crystal  symmetry  case  theory  remark  elastic Debye temperature [K]  experimental value
NiIn5  I4/mcm  -  MACE-MPA-0 (machine-learned potential)  -  166.5  -
Al4NP2As  Pmm2  -  SevenNet-l3i5 (machine-learned potential)  -  467.3  -
Ta6V2Au  Immm  -  PBEsol  -  276.5  -
CoPS  Pmn2_1  -  PET-OMat-S (machine-learned potential)  -  629.8  -
Al4NPAs2  P-4m2  -  r2SCAN  -  505.2  -
ordered Sn0.5Si6.5C  P-42m  -  PBEsol  -  573.7  -
RaO  P6_3/mmc  -  PET-MAD-S 1.6 (machine-learned potential)  -  160.7  -
PtAg3  I4/mmm  -  r2SCAN  -  227.1  -
CaAl2P2  P6_3/mmc  -  r2SCAN  -  550.7  -
ordered Ga0.6Al0.4P0.8Sb0.2  Cm  -  PET-OMat-S (machine-learned potential)  -  387.6  -
AuCu4Ni2  P-1  -  PBEsol  -  334.1  -
MnRuPt6  Fm-3m  -  SevenNet-l3i5 (machine-learned potential)  -  275.6  -
ordered LaPdAl0.5In0.5Ga2  Pmm2  -  PBEsol  -  279.6  -
Cs2NiIClBr2  Pm  -  HSE06  -  112.9  -
Ti2AuAg  Pmm2  -  MACE-MPA-0 (machine-learned potential)  -  244.8  -
Hf4NbMoN6  Amm2  -  PBEsol  -  549.3  -
BaZn2O3  Immm  -  vdW-DF-cx  -  409.9  -
Rb2SrZn2S4  C2/m  with the lattice vectors of Cs2SrZn2S4  PBEsol  -  205.3  -
CsTlIn2Cl4  P2/m  -  PBEsol  -  126.9  -
MoP2  Cmc2_1  -  SevenNet-l3i5 (machine-learned potential)  -  440.4  -
LaZnGa  C2/m  -  PET-OMat-S (machine-learned potential)  -  270.4  -
Au2CuIn  I-4m2  -  PET-OMAD-S (machine-learned potential)  -  158.1  -
UPtSn  F-43m  -  LDA  -  207.7  Debye temperature = 185 K (MgAgAs type)
YSn3  Cmcm  at a pressure of 2 GPa  r2SCAN  -  267.1  YSn3 (Pm-3m) at ambient pressure: Debye temperature = 210 K (calorimetric)
Fr4ZnP2  R-3m  -  PBEsol  -  105.2  -
Sc2Au  I4/mmm  -  PBEsol  -  234.1  -
Cs2MnCl4  I4/mmm  -  r2SCAN  not the ground state  164.9  -
Mg5Ag6Al  Immm  -  r2SCAN  -  299.5  -
FePdNi  Ama2  -  PET-OMat-S (machine-learned potential)  -  309.0  -
TaCr2Mo8  C2/m  -  PBEsol  -  446.4  -
Hf2Zr4CoSn2  Amm2  -  PBEsol  -  303.1  -
Cu2PbTe3  Imm2  at a pressure of 2 GPa  r2SCAN  -  161.8  -